HfPbO4 (Cmmm, no. 65); DD-PBE0; calculated band gap 2.69 eV
Ge2BiNbO6 (R3, no. 146), at the lattice parameters of Sn2BiNbO6; HSE06; calculated band gap 2.93 eV
Rh5Mn (P-3m1, no. 164); PBEsol; calculated band gap 0.00 eV
phenanthrene (C14H10); non-SCC DFTB+LJ (tight binding); calculated band gap 3.43 eV
CdMg3Zn4Se8 (P3m1, no. 156); CAM-B3LYP+SOC; calculated band gap 4.60 eV
lead metavanadate (P-31m, no. 162); PBEsol (remark: doubtful: the gap is so narrow that the bands may be crossed or inverted); calculated band gap 0.14 eV; vs experiment: PbV2O6 (Pnma): band gap = 2.6 eV
VSiC2 (P3m1, no. 156); HSE12s; calculated band gap 0.00 eV
WCo2Zn (P4/mmm, no. 123), (001)-plane biaxial strain: -2.4%; LDA; calculated band gap 0.00 eV
Ba2SrCaS4 (Imma, no. 74); B1WC; calculated band gap 3.06 eV
Te2Se (R3m, no. 160); M06-SX; calculated band gap 0.96 eV
ScCuAl4Ge2 (R-3m, no. 166), strained +1.2% in shear between [0001] and [11-20]; HSE06; calculated band gap 0.00 eV
TiAu6Sn (C2/m); r2SCAN; calculated band gap 0.00 eV